DFT results

theta-aluminum(III) oxide [C2/m], (100)-oriented surface, thickness t = 17.2 Å | LDA | ionisation energy 7.1 eV
Ag<sub>6</sub>Al [C2/m], (001)-oriented surface, thickness t = 12.6 Å | HSE | vacuum work function 4.0 eV
Ca<sub>6</sub>SeTe<sub>5</sub> [C2/m], substitutional Bi impurity at the Te site (site 1 of 3), sublattice concentration 1/20 | r²SCAN | lattice constant a 7.754 Å | b-axis lattice constant 13.32 Å | length of lattice vector c 7.749 Å | average distance from the dopant site to its 6 nearest neighbors 3.232 Å | change in average atomic volume 0.346 %
Sc4ZrTi6Mn5P8 [Cmm2] | SevenNet-l3i5 (machine-learned potential) | Γ-point frequency of the computational cell's topmost phonon branch 403.8 1/cm | mixing enthalpy with respect to Pmm2 Sc<sub>2</sub>Zr<sub>3</sub>Ti<sub>3</sub>P<sub>4</sub> and Pmm2 Sc<sub>2</sub>Ti<sub>3</sub>Mn<sub>3</sub>P<sub>4</sub> -23.04 meV/atom
Mg2CoWO6 [R3], neutral W vacancy, 40-atom cell, from the pure elements | OFR2 (remark: doubtful: it includes the strain energy of another functional's geometry) | formation energy E<sub>f</sub> 8.0 eV
Ti<sub>7</sub>TaC<sub>4</sub> [R3m], neutral C vacancy (next to 6 Ti), 24-atom supercell | GGA-PBEsol | electronic DOS in a window of about ±0.4 eV centered on the Fermi energy 0.733 states/eV per atom
MgAl2O4 [Cmcm], Nb substituting for Mg, 1 in 10 | GGA-PBEsol | substitution energy E<sub>sub</sub> 5.9 eV
PtZnIn, (110) film, about 11 Å thick | HSE | theoretical E<sub>g</sub> 0.0 eV
NiIn<sub>3</sub> [P4<sub>2</sub>/mnm], substitutional Cd impurity at the In site (6-fold site), sublattice concentration 1/24 | GGA-PBEsol | substitution energy E<sub>sub</sub> -0.1 eV
PbI2 [P3m1] | rVV10 | cell volume per atom 43 Å3/atom [measured: PbI2 (R-3m): volume = 41.84 Å³/atom (diffraction)]
KScSe<sub>2</sub> [R3m], (11-20)-oriented surface, thickness t = 5.9 Å | optB88-vdW (remark: doubtful: it includes the strain energy of another functional's geometry) | surface energy σ 0.7 J m-2
YSc<sub>2</sub>Pd<sub>3</sub> [P4/mmm] | r²SCAN+D3(BJ) | cell volume per atom 19 Å3/atom
HfZn<sub>3</sub>Ga<sub>3</sub> [R-3m], substitutional Pb impurity at the Ga site, sublattice concentration 1/12 | PET-MAD-S 1.6 (machine-learned potential) | substitution energy E<sub>sub</sub> 0.8 eV
Y2MnSe4 [I41/amd], Ga substituting for Mn, 1 in 4 | MACE-MPA-0 (machine-learned potential) | substitution energy E<sub>sub</sub> 0.0 eV
CaLaCo<sub>4</sub> [F-43m], neutral La-on-Ca antisite, 24-atom supercell | GGA-PBEsol | electronic DOS in a window of about ±0.4 eV centered on the Fermi energy 1.342 states/eV per atom | spin polarisation near the Fermi level -48.59 % | net spin magnetic moment per cell 10.15 μ_B | largest atomic spin magnetic moment 0.809 μ_B
Au<sub>4</sub>Cu [I4/mmm], (110)-oriented surface, thickness t = 8.1 Å | GGA-PBEsol | vacuum work function 5.1 eV
Rb<sub>2</sub>Zn<sub>2</sub>OS<sub>2</sub> [C2/m], neutral native S interstitial, 28-site supercell, all Δμ = 0 relative to the elemental phases | GGA-PBEsol | formation energy E<sub>f</sub> 1.4 eV
SiBiTe<sub>3</sub> [R-3], ultrathin sheet, 1-layer slab | LDA | conduction-band effective mass 0.12 m_0
GaAlNAs [P222<sub>1</sub>], neutral As vacancy, 32-site supercell, all Δμ = 0 relative to the elemental phases | HSE (remark: doubtful: it includes the strain energy of another functional's geometry) | formation energy E<sub>f</sub> 0.2 eV
LaNiAu<sub>2</sub> [Cmcm] | HISS | theoretical E<sub>g</sub> 0.0 eV
ordered KTe<sub>0.5</sub>S<sub>1.5</sub> [P2<sub>1</sub>/c], substitutional Sb impurity at the Te site, sublattice concentration 1/4 | r²SCAN | net spin magnetic moment per cell 1.002 μ_B | largest atomic spin magnetic moment 0.160 μ_B
ScSbSeTe<sub>2</sub>, substitutional Br impurity at the Se site in a sheet, sublattice concentration 1/4 | GGA-PBEsol | substitution energy E<sub>sub</sub> 0.4 eV
SrMgInAl2 [Imm2], neutral Mg-on-Al antisite (8-fold site), 25-atom cell | GGA-PBEsol | electronic DOS in a window of about ±0.4 eV centered on the Fermi energy 0.318 states/eV per atom
half-Heusler HfPtPb [F-43m] | r²SCAN+SOC | conduction-band effective mass 1.42 m_0
SrPt<sub>2</sub>CuSi<sub>2</sub>, film, in (10-10) orientation,, thickness: approx. 11 Å, indexing: ordered cell | HSE12 (remark: doubtful) | electronic DOS in a window of about ±0.2 eV centered on the Fermi energy 0.252 states/eV per atom
TlInSe [C2/m], (100) surface, 21.6 Å film | HSE | electronic DOS in a window of about ±0.2 eV centered on the Fermi energy 0.076 states/eV per atom
SrPt<sub>3</sub> [R-3m], neutral Sr vacancy (20-fold site), 36-atom supercell | r²SCAN+D3(BJ)-ATM | electronic DOS in a window of about ±0.4 eV centered on the Fermi energy 0.553 states/eV per atom
InSnSb [P6<sub>3</sub>mc] | r²SCAN | lattice constant a 4.297 Å | length of lattice vector c 11.23 Å
MgCdZn3Te5 [Imm2], (100) surface, 8.8 Å film | GGA-PBEsol | surface energy σ 0.3 J m-2
TiNi<sub>2</sub>Te<sub>3</sub> [P2<sub>1</sub>/m], substitutional Zr impurity at the Ti site, sublattice concentration 1/4 | rev-vdW-DF2 | electronic DOS in a window of about ±0.4 eV centered on the Fermi energy 0.804 states/eV per atom
MgMoN2 [P63/mmc] | GGA-PBEsol | theoretical E<sub>g</sub> 0.7 eV
Co3NiSiGe [Pmn21], neutral Si vacancy, 24-atom cell, from the pure elements | GGA-PBEsol | formation energy E<sub>f</sub> 3.1 eV